DFT results

As measured, Si3N4 (P63/m) has an electronic permittivity of 4. According to PBEsol, gamma-silicon nitride has a lowest optical phonon at the zone centre (negative if imaginary) of 309.4 cm⁻¹ and a mean electronic relative permittivity of 5.302.
According to SevenNet-l3i5 (machine-learned potential), intermetallic TiNbGa₂ [Pmmm] (biaxial ε_∥ = -1.5%, (001) plane) has a lowest optical phonon at the zone centre (negative if imaginary) of 70.33 cm⁻¹.
According to PBE, the potassium palladium arsenide K₂PdAs₂ [Cmcm] has a lowest optical phonon at the zone centre (negative if imaginary) of 40.70 cm⁻¹.
According to PET-OMAD-S (machine-learned potential), intermetallic TiAl₂ [Cmmm] (+1% [010] uniaxial strain) has a lowest optical phonon at the zone centre (negative if imaginary) of 209.9 cm⁻¹.
At the PBEsol level, Zn2STe [P-4m2] (-2.25% biaxial strain in the (110) plane) shows a lowest optical phonon at the zone centre (negative if imaginary) of 64.57 cm⁻¹.
According to PET-OMat-S (machine-learned potential), intermetallic Ta₃Ni₄ [R-3] has a lowest optical phonon at the zone centre (negative if imaginary) of -41.89 cm⁻¹.
At the CHGNet 0.3.0+D3(BJ) (machine-learned potential) level, AgCoO2 [R-3m] (+0.75% uniaxial strain along [0001]) shows a lowest optical phonon at the zone centre (negative if imaginary) of 49.89 cm⁻¹.
At the rigid-ion Morse (force field) level, cubic strontium titanate (+1.5% shear, axes [110] and [001]) shows a lowest optical phonon at the zone centre (negative if imaginary) of 163.8 cm⁻¹.
According to LDA, ordered Hf₀.₅Zr₀.₅Se₂ [P-3m1] (biaxial ε_∥ = +2%, (0001) plane) has a lowest optical phonon at the zone centre (negative if imaginary) of 26.65 cm⁻¹.
At the SevenNet-0 (machine-learned potential) level, a two-dimensional (2D) nanosheet of HfW₂S₃Se₃ (isotropic in-plane strain of +1%) shows a lowest optical phonon at the zone centre (negative if imaginary) of 51.25 cm⁻¹.
According to SevenNet-0 (machine-learned potential), BaAlGaO3Br2 [P-62c] has a lowest optical phonon at the zone centre (negative if imaginary) of -98.49 cm⁻¹.
At the PBE level, scandium tantalate [I-4m2] shows a lowest optical phonon at the zone centre (negative if imaginary) of 102.8 cm⁻¹.